Simulation summary

According to r2SCAN+rVV10, ReSTe in R3m, No. 160 has a mean density of states in a window of roughly ±0.2 eV centred on E<sub>F</sub> of 0.750 states/eV per atom and an average Fermi velocity of 3.117 10⁵ m/s.
According to revTPSS, Si<sub>5</sub>C in I-4m2, No. 119 has a mean density of states in a window of roughly ±0.2 eV centred on E<sub>F</sub> of 0.055 states/eV per atom.
At the PBEsol level, FeRuBi<sub>2</sub>O<sub>6</sub> in R3, No. 146 (+2% biaxial strain in the (0001) plane) (remark: doubtful: the average over energy may be far from the value at the Fermi level itself, and can even change the other way) shows a mean density of states in a window of roughly ±0.2 eV centred on E<sub>F</sub> of 0.658 states/eV per atom.
At the RPBE level, Cd<sub>3</sub>CTe in Pmmm, No. 47 shows a mean density of states in a window of roughly ±0.2 eV centred on E<sub>F</sub> of 0.267 states/eV per atom.
According to LDA, BiTe in Fm-3m, No. 225 (+0.5% biaxial strain in the (110) plane) has a mean density of states in a window of roughly ±0.2 eV centred on E<sub>F</sub> of 0.760 states/eV per atom, a strain energy of 0.069 meV atom⁻¹ and an average in-plane normal stress (+ tensile, − compressive) of 0.164 GPa.
According to LAK, SbGaNAs in R3m, No. 160 has a mean density of states in a window of roughly ±0.2 eV centred on E<sub>F</sub> of 0.389 states/eV per atom and an average Fermi velocity of 5.734 10⁵ m/s.
According to AM05, CdCu in Pm-3m, No. 221 has a mean density of states in a window of roughly ±0.2 eV centred on E<sub>F</sub> of 0.257 states/eV per atom and an average Fermi velocity of 13.98 10⁵ m/s.
According to PBE, ZrW2TiSi4 in Pm (+0.75% biaxial strain in the (001) plane) has a mean density of states in a window of roughly ±0.2 eV centred on E<sub>F</sub> of 0.665 states/eV per atom, a strain energy of 1.573 meV atom⁻¹ and an average in-plane normal stress (+ tensile, − compressive) of 2.236 GPa.
At the PBEsol level, Sr2CuTeO6 in I4/mmm (on the lattice of Ba2CuTeO6) (remark: doubtful: the run may have ended in a false, metastable or unconverged electronic or spin state) shows a mean density of states in a window of roughly ±0.2 eV centred on E<sub>F</sub> of 0.358 states/eV per atom and a maximum local spin moment of 0.000 Bohr magnetons. Experimentally, unstrained Sr2CuTeO6 (I4/m) has an ordered moment of 0.69 μB (for Cu, at 1.5 K, by neutron diffraction).
According to PBE, PbFeO2 in P4/mmm has a mean density of states in a window of roughly ±0.2 eV centred on E<sub>F</sub> of 0.580 states/eV per atom, an average Fermi velocity of 2.987 10⁵ m/s, a spin polarisation near the Fermi level of -73.46 % and a maximum local spin moment of 2.898 Bohr magnetons.
At the PBE+D3(BJ) level, TaHfVS<sub>6</sub> in P3m1, No. 156 (+1% uniaxial strain along [1-100]) shows a mean density of states in a window of roughly ±0.2 eV centred on E<sub>F</sub> of 0.349 states/eV per atom, a spin polarisation near the Fermi level of 39.02 %, a maximum local spin moment of 1.116 Bohr magnetons, a strain energy of 0.746 meV atom⁻¹ and a uniaxial tensile stress (negative in compression) of 1.362 GPa.
According to r2SCAN+rVV10, InAg in P-6m2, No. 187 (+4.5% biaxial strain in the (0001) plane) has a mean density of states in a window of roughly ±0.2 eV centred on E<sub>F</sub> of 0.304 states/eV per atom, an average Fermi velocity of 11.70 10⁵ m/s and an average in-plane normal stress (+ tensile, − compressive) of 3.050 GPa.
At the r2SCAN+D4 level, Ag<sub>3</sub>K<sub>5</sub> in P3m1, No. 156 shows a mean density of states in a window of roughly ±0.2 eV centred on E<sub>F</sub> of 0.483 states/eV per atom.
According to PBE, Li3In in Fm-3m has a mean density of states in a window of roughly ±0.2 eV centred on E<sub>F</sub> of 0.404 states/eV per atom, an average Fermi velocity of 8.397 10⁵ m/s, a shear modulus (VRH average) of 14.67 GPa, an aggregate Young's modulus Y (VRH) of 36.80 GPa, an elastic stiffness c11 of 32.63 GPa and an elastic stiffness c12 of 21.11 GPa.
According to rSCAN, GeRuSe<sub>4</sub> in Cmmm, No. 65 has a mean density of states in a window of roughly ±0.2 eV centred on E<sub>F</sub> of 0.749 states/eV per atom.
According to PBE+D3(BJ), ReWSe<sub>4</sub> in P-6m2, No. 187 (at 2 GPa) has a mean density of states in a window of roughly ±0.2 eV centred on E<sub>F</sub> of 0.521 states/eV per atom and a maximum local spin moment of 0.000 Bohr magnetons.